DFT results

cesium cobalt trichloride [P63/mmc], +2.25% biaxial strain in the (0001) plane / r2SCAN / largest local spin magnetic moment μ_spin: 2.615 μ_B / E(ε) − E(0): 3.280 meV/atom / direction-averaged in-plane stress σip (positive for tension): 0.411 GPa; vs experimental value: unstrained CsCoCl3 (P63/mmc): ordered moment = 3.11 μB (single crystal, for Co, neutron diffraction)
silica [P6222], -2.4% uniaxial strain along [0001] / Vashishta (force field) / E(ε) − E(0): 1.436 meV/atom / uniaxial tensile stress (negative in compression): -1.418 GPa
GaAuY [C2/m] / PBEsol / cell volume per atom: 20.1 Å³/atom
MnAt2 [C2/m] / MS1 / largest local spin magnetic moment μ_spin: 4.466 μ_B
skippenite (Bi2Se2Te) [R-3m], +4.5% biaxial strain in the (11-20) plane / vdW-DF-cx / electron effective mass m*: 0.15 m_0
Nb2Mo5W5 [P2/c], +0.5% biaxial strain in the (001) plane / HISS / cell volume per atom: 16.0 Å³/atom
AlIn5P5Sb [P3m1] / GFN1-xTB (tight binding) (remark: without LO-TO splitting) / highest-frequency Γ mode without LO–TO splitting: 375 cm-1
C4H5BrN2O [P-1], at 2 GPa / r2SCAN+D3(BJ) / cell volume per atom: 9.6 Å³/atom; vs experimental value: C4H5BrN2O (P-1) at ambient pressure: volume = 11.53 Å³/atom (293 K, diffraction)
Al5Sb3Te3 [Pmm2] / PET-OMat-S+D3(BJ) (machine-learned potential) (remark: without LO-TO splitting) / highest-frequency Γ mode without LO–TO splitting: 355 cm-1
NiW4 [I4/m], -2% biaxial strain in the (001) plane / r2SCAN / calculated band-gap energy: 0.00 eV
Cr6IrRh [Pm-3], +1% biaxial strain in the (001) plane / PET-OMat-S (machine-learned potential) / cell volume per atom: 12.7 Å³/atom
Hg7Se6Te [R3m] / Stillinger-Weber (force field) / cell volume per atom: 28.9 Å³/atom
tungsten(VI) oxide [P-421m] / DD-RSH-CAM / calculated band-gap energy: 3.05 eV; vs experimental value: WO3 (phase not stated): band gap = 2.7 eV (indirect, approximate)
Hf2V2SSe7 [P3m1] / PBEsol+DMFT / largest paramagnetic-state d-shell local moment at long times: 0.713 μ_B / largest instantaneous d-shell magnetic moment: 1.901 μ_B / quasiparticle mass enhancement 1/Z: 1.722
Cu3PtMg4 [P4/mmm] / SevenNet-0 (machine-learned potential) / ΔEf: -0.30 eV atom⁻¹
W2Re2S5Te3 [P3m1], +2% biaxial strain in the (0001) plane / revTPSS / calculated band-gap energy: 0.00 eV